Simulation summary

Within rev-vdW-DF2, hcp Ru (P63/mmc, no. 194) is found to have a DOS within ~0.2 eV of EF of 0.828 states/eV per atom and a ⟨vF⟩ of 6.429 10⁵ m/s.
intermetallic Y2CoGa8 (P4/mmm, no. 123) (+2% uniaxial strain along [001], other dimensions held) was studied in MACE-MPA-0 (machine-learned potential), where its strain energy equals 2.836 meV/atom and its applied uniaxial stress (σ > 0 for tension) equals 2.418 GPa.
the silver copper bromide AgCuBr2 (R3m, no. 160) (+1.5% uniaxial strain along [0001]) was studied in GGA-PBE, where its V/N equals 27 Å^3/atom.
ordered Cd0.75Zn0.25Se (P-43m, no. 215) was studied in HSE06@PBE, where its computed energy band gap equals 1.6 eV.
Within GGA-PBE, Ta2O5 (C2/m) is found to have a min. optical phonon freq. at Γ (imag. as negative) of 100.2 1/cm.
the manganese copper platinum oxide Mn7CuPt2O12 (C2, no. 5) was studied in PBE+U, where its largest local spin magnetic moment μ_spin equals 4.600 Bohr magnetons.
the molybdenum nickel carbide Mo3NiC2 (P63/mmc, no. 194) was studied in GGA-PBE, where its V/N equals 12 Å^3/atom.
4H-Ge (+1.8% shear strain between [1-100] and [11-20]) was studied in PET-MAD-S 1.6 (machine-learned potential), where its min. optical phonon freq. at Γ (imag. as negative) equals 47.76 1/cm.
Within r²SCAN, ordered W0.75Mo0.25Se2 (Pmm2, no. 25) (remark: doubtful: it includes the strain energy of another functional's geometry) is found to have a heat of formation of -0.6 eV/atom.
ordered MoS1.5Se0.5 (P3m1, no. 156) (+3% biaxial strain in the (0001) plane, other dimensions held) was studied in PBE+D3(BJ), where its computed energy band gap equals 0.3 eV. Experiment gives MoS1.5Se0.5 (alloy, P63/mmc) an optical gap of 1.79 eV (1 layer, photoluminescence).
Within PW91, Zn6SSe3Te2 (P3m1, no. 156) (at 4.5 GPa) is found to have a V/N of 23 Å^3/atom.
the hafnium tin sulfide HfSnS4 (P-3m1, no. 164) (-0.8% biaxial strain in the (0001) plane) was studied in PBE+D3(BJ), where its V/N equals 22 Å^3/atom.
Within MACE-MPA-0 (machine-learned potential), rock-salt TaC (Fm-3m, no. 225) is found to have a V/N of 11 Å^3/atom. In the lab, TaC (Fm-3m) shows a volume of 11.04 Å³/atom (diffraction).
Within HSE06@PBE, YInN2 (P-3m1) (at 8 GPa) is found to have a computed minimum direct band gap of 2.082 eV.
Within GGA-PBE, wurtzite SiC (+1% uniaxial strain along [0001]) is found to have a computed minimum direct band gap of 4.010 eV. Experiment gives unstrained SiC (3C, F-43m) a smallest direct gap of 5.8 eV (X5v-X1c critical point transition, assigned with band calculation, reflectivity).
Within DFT-LDA, Mg4SSeTe2 (P-42m, no. 111) (+0.5% biaxial strain in the (001) plane) is found to have a V/N of 28 Å^3/atom.
Within GFN1-xTB (tight binding), Al3PAs2 (P3m1, no. 156) (+1% biaxial strain in the (0001) plane) is found to have a V/N of 22 Å^3/atom.
Within rSCAN, ordered Ta0.5Nb0.5C (P-6m2, no. 187) is found to have a DOS within ~0.2 eV of EF of 0.424 states/eV per atom and a ⟨vF⟩ of 6.285 10⁵ m/s.
Within GGA-PBEsol, GeSe2 (I-42d, no. 122) (remark: doubtful: it relaxed to a cell whose proportions differ from the given one's by over 8%) is found to have a shear modulus (VRH average) of 10.83 GPa, a Hill-averaged Young's modulus of 27.13 GPa, a single-crystal elastic constant C11 of 33.06 GPa, a single-crystal elastic constant C12 of 1.14 GPa and a single-crystal elastic constant C13 of 21.83 GPa. In the lab, GeSe2 (amorphous) shows a shear modulus of 11 GPa and a Young's modulus of 27.5 GPa.
Within HSE, Li2BiSbO4 (Pmma, no. 51) is found to have a computed minimum direct band gap of 1.389 eV.
Within GGA-PBEsol, the indium scandium oxide InScO3 (R32, no. 155) (+0.75% shear strain between [1-100] and [0001]) is found to have an average distance from each atom to its closest neighbor of 2.095 angstrom, a minimum first-shell distance around In of 2.120 angstrom and a longest In–X distance (X = first-shell neighbor) of 2.278 angstrom.
Within HSE06@PBE, a sheet of Al2SeS (+2% biaxial strain in its plane) (remark: doubtful) is found to have an E_vac − E_VBM of 6.5 eV.
In2Ga2PSb3 (Amm2, no. 38) (+0.8% biaxial strain in the (001) plane) was studied in PBE+D3, where its V/N equals 30 Å^3/atom.
Within MACE-MPA-0 (machine-learned potential), A-type Sc2O3 is found to have a shear modulus (VRH average) of 42.97 GPa, a Hill-averaged Young's modulus of 118.8 GPa, a single-crystal elastic constant C11 of 298.6 GPa, a single-crystal elastic constant C12 of 149.6 GPa, a single-crystal elastic constant C13 of 117.9 GPa and a single-crystal elastic constant C33 of 197.1 GPa. In the lab, Sc2O3 (Ia-3) shows a shear modulus of 90.52 GPa (sonic resonance). In the lab, Sc2O3 (cubic, Ia-3) shows a Young's modulus of 200 GPa.